Calculated properties

Crystal  Space group  Case  Functional  Result  experiment
Sc₂MgB₄N  R-3m  -  r2SCAN  shear elastic modulus 145 GPa; elastic modulus 342 GPa  -
BiMgZnAlTe2  P3m1  -  r2SCAN+rVV10  bulk modulus B_0 45 GPa  -
Ag₂GaBO₄  I-4  -  HSE06  calculated minimum direct band gap 2.45 eV  -
Lu3Pd8Sb4  Fm-3m  -  r2SCAN  ρ 11.06 g/cc; decomposition energy (negative if stable) 46 meV per atom; atomisation energy per atom 4.56 eV atom⁻¹; density of states at the Fermi level 0.53 per eV per atom  -
Gd₉Ti₆TaO₂₈  P1  -  r2SCAN, with HSE06's ε∞  highest phonon frequency at Γ with the non-analytical term correction 853 1/cm; maximum principal refractive index n_max 2.19  -
PrNiIn₄  Cmcm  -  r2SCAN  shear elastic modulus 35 GPa; elastic modulus 92 GPa  -
Sr3PbHf4Ge4O20  C2  -  HSE06  calculated electronic band gap 5.27 eV  -
AlSb₃O₆  P2₁  -  r2SCAN+rVV10  ρ 5.17 g/cc; decomposition energy (negative if stable) 83 meV per atom; atomisation energy per atom 4.77 eV atom⁻¹  -
Li2In3Ge3  Imm2  (132) surface  PBEsol  surface energy 0.70 J/m2  -
ordered GeSb₀.₂₅As₁.₇₅  Pmc2₁  -  r2SCAN+rVV10  net magnetization 0.00 μB per atom  -
Ti₂SnO₆  C2/c  -  r2SCAN  net magnetization 0.00 μB per atom  -
(150) ZnCr₂N₃ surface  Immm  -  r2SCAN  WF 4.45 eV  -
ordered Hg₀.₁₂₅Zn₀.₈₇₅Se₀.₅S₀.₅  P-42m  -  r2SCAN  shear elastic modulus 29 GPa; elastic modulus 76 GPa  -
Li₂LuCu₂Te₄  C2/m  -  r2SCAN+D4  formation energy from the elements -0.85 eV atom⁻¹  -
(012) ordered Zr₀.₂₅Ti₀.₇₅ surface  Pmmn  -  r2SCAN  WF 3.89 eV  -
cubic perovskite SrNbO₃  -  -  r2SCAN  minimum plasma energy over polarizations 4.81 eV; principal plasma energy ratio ħω_p,mid/ħω_p,max 1; solar absorptivity of a planar surface 34 %; light transmittance τ_v of a layer of thickness 10 nm under daylight illumination 97 %; −ε_1/ε_2 at 633 nm 5.25; reflectance at 633 nm 83 %  -
Ag₄AsPSe₆  Cm  -  r2SCAN  ρ 5.62 g/cc; decomposition energy (negative if stable) 28 meV per atom; atomisation energy per atom 2.87 eV atom⁻¹  -
CaV2O6  C2/m  -  r2SCAN+U  bulk modulus B_0 68 GPa  bulk modulus = 49.1 GPa (powder, high-pressure synchrotron X-ray diffraction)
cubic calcium titanium oxide  -  -  r2SCAN  net magnetization 0.00 μB per atom  -
germanium(IV) sulfide  C2/c  -  optB86b-vdW  net magnetization 0.00 μB per atom  -
V₇WO₁₆  Fmmm  -  r2SCAN  maximum on-site magnetic moment 1.19 μB; net magnetization 0.44 T; magnitude of the spin polarisation of the Fermi-level density of states 100 %; energy by which FM order is favored over the best competing order 25 meV per magnetic atom  -
(001) Ba₄Sr₄PbFe₄Sn₂O₁₆Cl₆ surface  P-4m2  -  r2SCAN+U  surface energy 0.06 J/m2  -
Sr2TiTa2MoO12  P3  -  HSE06  calculated band-gap energy (incl. SOC) 4.63 eV; ρ 5.70 g/cc; decomposition energy (negative if stable) 56 meV per atom  -
ScTiN2  R-3m  -  r2SCAN  ρ 4.87 g/cc; atomisation energy per atom 6.64 eV atom⁻¹; density of states at the Fermi level 0.325 per eV per atom  -
Fe3Al7N10  R3m  (11-20) surface  r2SCAN  surface energy 2.25 J/m2  -
SnTaSe2  P63/mmc  -  r2SCAN  energy width of the hyperbolic regime 0.42 eV; chroma √(a*² + b*²) 10; CIE L* 70; CIELAB a* 7; b* 7; minimum plasma energy over polarizations 2.27 eV  -
La₂YTe₃  P-62m  -  r2SCAN  ρ 6.25 g/cc; atomisation energy per atom 4.80 eV atom⁻¹; density of states at the Fermi level 0.299 per eV per atom  -
Hf₂BAs  P6₃/mmc  spin-orbit: if heavy  Ziman's formula (on r2SCAN's electron-phonon coupling, with PBEsol's spin-orbit correction)  phonon-limited TCR at 300 K (r2SCAN, including any SOC correction) 0.413 % per K  -
MgV₃O₇  Cm  -  r2SCAN+U  formation energy from the elements -2.51 eV atom⁻¹  -
(100) ordered Mg₀.₂₅Cd₀.₇₅Sb₂ surface  C222  -  r2SCAN+rVV10  valence band maximum below the vacuum level 4.70 eV  -
Mg2Ga  Pnnm  -  r2SCAN  principal plasma energy ratio ħω_p,mid/ħω_p,max 0.89; solar absorptivity of a planar surface 22 %; light transmittance τ_v of a layer of thickness 10 nm under daylight illumination 11 %; −ε_1/ε_2 at 633 nm 1.07; reflectance at 633 nm 81 %; ΔR between polarizations at 633 nm 3 points  -
(102) Zn₄Al₂Te₅ surface  I4₁/amd  -  r2SCAN+rVV10  surface energy 0.55 J/m2  -